Within PET-MAD-S 1.6 (machine-learned potential), InAlNSb [Pmm2] is found to have a volume of 21 Å³ per atom.

Within PBE+D3(BJ), ZrVS4 [P-6m2] (-1% equibiaxial strain in (0001)) is found to have a lattice constant a of 3.323 Å, a lattice constant c of 11.76 Å, a density of 3.992 g/cm³, a mean distance to the nearest neighbour of 2.457 Å, a shortest distance from Zr to its first shell of neighbours of 2.520 Å and a longest distance from Zr to its first shell of neighbours of 2.520 Å.

hexagonal close-packed lithium metal was studied in DFT-PBEsol, where its volume equals 20 Å³ per atom. Experimentally, it has a volume of 21.34 Å³/atom (78 K, diffraction).

Within PBE+D3(BJ), YMoSe3 [P3m1] (uniaxial [11-20] strain of -0.75%) is found to have a volume of 26 Å³ per atom.

Hf2AgCd [P4mm] was studied in DFT-PBE, where its elastic constant C13 equals 83.19 GPa, its elastic constant C33 equals 118.8 GPa, its elastic constant C44 equals 68.06 GPa, its Poisson's ratio (Hill average) equals 0.298, its longitudinal speed of sound in a polycrystal equals 3.679 km/s and its transverse speed of sound in a polycrystal equals 1.972 km/s.

Within HSE06@PBE, InGa2P3 [Imm2] (at 1 GPa) is found to have a calculated smallest direct gap of 2.196 eV.

Within PET-OMat-S (machine-learned potential), MnP-type NiSi [Pnma] (-3% biaxial strain in the (001) plane) is found to have an energy relative to the unstrained cell of 19.00 meV/atom and a mean in-plane stress, positive in tension of -8.486 GPa.

Within DFT-PBE, Mg4ZrN4 [P-43m] ((001) plane strained biaxially by +1.5%, remaining dimensions unchanged) is found to have a hole mass (harmonic mean over directions) of 1.253 m_e, an energy relative to the unstrained cell of 5.369 meV/atom and a mean in-plane stress, positive in tension of 4.295 GPa.

Ge2Bi2Te5 [Cm] was studied in DFT-PBEsol, where its lattice constant a equals 13.55 Å, its lattice constant b equals 6.098 Å, its lattice constant c equals 9.565 Å, its density equals 7.074 g/cm³, its mean distance to the nearest neighbour equals 2.870 Å and its β of the conventional cell equals 134.5 °. As measured, Ge2Bi2Te5 (trigonal, P-3m1) has a density of 7.28 g/cm³ (87 K, from X-ray cell).

Within DFT-r2SCAN, CoNiGeSi [Pm] is found to have a volume of 12 Å³ per atom.

Within DFT-PBE, Na6Cl5I [Cmmm] is found to have a calculated band gap of 4.6 eV.

Mo2Co [Fm-3m] was studied in DFT (LDA), where its lattice constant a equals 5.633 Å, its density equals 9.320 g/cm³ and its mean distance to the nearest neighbour equals 2.439 Å.